Simulation summary

When Mn5Si3 (P63/mcm) is measured, the volume is 12.38 Å³/atom (diffraction). We ran PET-OMat-S (machine-learned potential) on Mn5Si3 (P63/mcm) and found that its atomic volume is 12 Å³ per atom. We ran PBEsol on MnCo (P4/mmm) and found that its crystal density is 9.156 g/cm^3, its mean distance to the closest neighbouring atom is 2.436 angstrom, its unit-cell edge length a is 2.436 angstrom, its unit-cell edge length c is 3.479 angstrom and its average of the 12 shortest interatomic distances from the Co site is 2.444 angstrom. When KAuMnS2 (I-4m2) is calculated with PW91 (remark: not the ground state; doubtful: it includes the strain energy of another functional's geometry), the ΔH_f is -0.6 eV per atom. We ran MACE-MPA-0+D3(BJ) (machine-learned potential) on GaScN2 (Cm) and found that its ΔH_f is -1.2 eV per atom. We ran PET-OMAD-S (machine-learned potential) on NbW2 (I4/mmm) and found that its atomic volume is 16 Å³ per atom. Measurements on unstrained RbCl (rock-salt, Fm-3m) find an electronic permittivity of 2.19 (square of optical refractive index). Measurements on unstrained RbCl (rocksalt, Fm-3m) find a refractive index of 1.49 (single crystal). When CsCl-type RbCl (+1% biaxial strain parallel to (111)) is calculated with PBE, the lowest optical-branch frequency at the BZ center (negative for an imaginary mode) is 76.89 cm^-1, the mean electronic dielectric constant ε_∞ is 2.573, the zero-frequency electronic refractive index (directional average) is 1.604 and the birefringence n_∥ − n_⊥ relative to the optic axis is 0.003. When Ba2TiSnO6 (P4/mmm) (+1.5% biaxial strain parallel to (001)) is calculated with PBEsol, the lattice strain perpendicular to the (001) planes is -0.941 %. When Hg2STe (P3m1) (+2% uniaxial strain along [0001], other dimensions held) is calculated with PBEsol, the strain energy E_s is 2.663 meV atom⁻¹ and the uniaxial stress (tension positive) is 1.622 GPa. We ran PBEsol on W2CrTeO12 (Imm2) and found that its ΔH_f is -1.6 eV per atom. When La2FeNiGa4 (Amm2) (+3.6% biaxial strain in the (001) plane) is calculated with PBE, the unit-cell edge length a is 4.432 angstrom, the unit-cell edge length b is 4.435 angstrom, the unit-cell edge length c is 17.37 angstrom, the crystal density is 6.529 g/cm^3, the mean distance to the closest neighbouring atom is 2.662 angstrom and the shortest bond length from Ga to its first coordination sphere is 2.403 angstrom. Experimentally, YPO4 (I41/amd) has a = 6.885, c = 5.982 Å and a density of 4.307 g/cm³ (xenotime (zircon type), 299 K, X-ray diffraction). We ran r²SCAN on xenotime YPO4 (I41/amd) and found that its unit-cell edge length a is 6.904 angstrom, its unit-cell edge length c is 6.026 angstrom, its crystal density is 4.253 g/cm^3, its mean distance to the closest neighbouring atom is 1.670 angstrom, its shortest bond length from P to its first coordination sphere is 1.541 angstrom and its longest P bond length in the first coordination shell is 1.541 angstrom. We ran PET-MAD-S 1.6 (machine-learned potential) on LaScAlN3 (P3m1) and found that its G_Hill is 82.51 GPa, its VRH-averaged elastic modulus E is 212.3 GPa, its second-order elastic constant C11 is 268.9 GPa, its second-order elastic constant C12 is 122.6 GPa, its second-order elastic constant C13 is 84.05 GPa and its second-order elastic constant C33 is 381.6 GPa. When Ca3MnO4 (C2/m) (+1% biaxial (010) strain at constant perpendicular cell length) is calculated with PET-OMat-S+D3(BJ) (machine-learned potential), the strain energy E_s is 2.182 meV atom⁻¹ and the average in-plane normal stress (+ tensile, − compressive) is 2.601 GPa. We ran LDA on MnVBi2 (P-3m1) and found that its D(E) averaged from about 0.2 eV below to about 0.2 eV above E_F is 1.093 states/eV per atom, its average band velocity magnitude at E_F is 2.231 10⁵ m/s, its electron spin polarization in an energy window around E_F is 44.39 % and its max. atomic spin moment m_s is 3.258 Bohr magnetons. We ran PBEsol on Ce2HfO6 (Immm) and found that its crystal density is 8.371 g/cm^3, its mean distance to the closest neighbouring atom is 2.225 angstrom, its unit-cell edge length a is 3.745 angstrom, its unit-cell edge length b is 5.276 angstrom, its unit-cell edge length c is 11.14 angstrom and its d_min(Hf–any atom) is 2.185 angstrom. We ran PBE on ScTiTaO6 (P42nm) and found that its atomic volume is 12 Å³ per atom.